As measured, SrTe (Fm-3m) at ambient pressure has a smallest direct gap of 3.6 eV (optical spectroscopy). When CsCl-type strontium telluride (at 3 GPa) is calculated with HSE06, the calculated Eg^dir is 0.944 eV, the direction-averaged hole mass mh (harmonic mean) is 0.246 m₀ and the 50th-percentile optical transition energy is 5.364 eV.
We ran GW (G0W0@HSE06) on rhombohedral Ba2BiSbO6 (-0.5% biaxial strain in the (0001) plane) and found that its calculated band gap is 3.37 eV.
We ran r2SCAN on ZnIn2GeAs4 (space group I-42m, no. 121) (remark: doubtful: differences from other cells or methods may come from unequal k-meshes, smearings or other settings) and found that its Hill-averaged shear modulus GH is 34.76 GPa, its E_VRH is 88.21 GPa, its elastic constant C11 is 94.20 GPa, its elastic constant C12 is 46.47 GPa, its elastic constant C13 is 48.66 GPa and its elastic constant C33 is 96.12 GPa.
We ran PBEsol on Sc2TiBiO6 (space group R3) and found that its volume is 12.3 Å^3/atom.